Task: estimate the rev-vdW-DF2 result for MoTe₄Ti (P6̄m2) (+1% uniaxial strain parallel to [11̄00]).
Answer: density of states within about 0.2 eV of the Fermi energy 0.334 states/eV per atom, E(ε) − E(0) 0.570 meV per atom and tension-positive uniaxial stress 0.790 GPa

Measurements on HfSe2 (P-3m1) find a smallest direct gap of 2.02 eV (1T, reflectivity).
Q: What does PBE give for 1T-HfSe2 (P-3m1)?
A: The calculated minimum direct energy gap is 1.361 eV.

Q: What does PBE+rVV10L give for S₆Sn₂Zr (P3̄m1)?
A: The mh* (harmonic average over directions) is 0.880 m_0.

Q: What does RPBE give for wüstite (ferrous oxide)?
A: The total magnetic moment per atom is 2.00 μB per atom.

Q: What does PBE give for N₂TiW (P3m1) (constrained to the WMoN₂ lattice)?
A: The mean NN distance is 2.154 Å and the average distance from the Ti site to its 6 nearest neighbors is 2.188 Å.

Task: estimate the LDA result for C₃NbTaTi (P3m1) ((101̄0) plane strained biaxially by +1.5%).
Answer: density of states within about 0.2 eV of the Fermi energy 0.325 states/eV per atom, E(ε) − E(0) 9.433 meV per atom and avg. in-plane stress (+ = tension) 9.391 GPa

Q: What does LDA give for titanium monosilicide (Cmmm) ([001] axis strained by +1.6%, remaining dimensions unchanged)?
A: The lowest optical phonon frequency at Γ (imaginary shown as negative) is 121.3 cm-1.

Task: estimate the PET-MAD-S 1.6 (machine-learned potential) result for ordered PbS₀.₅Se₀.₅ (R3̄m) ((0001) plane strained biaxially by +1.5%) (remark: without LO-TO splitting).
Answer: maximum zone-center phonon frequency (no LO-TO splitting) 186 cm-1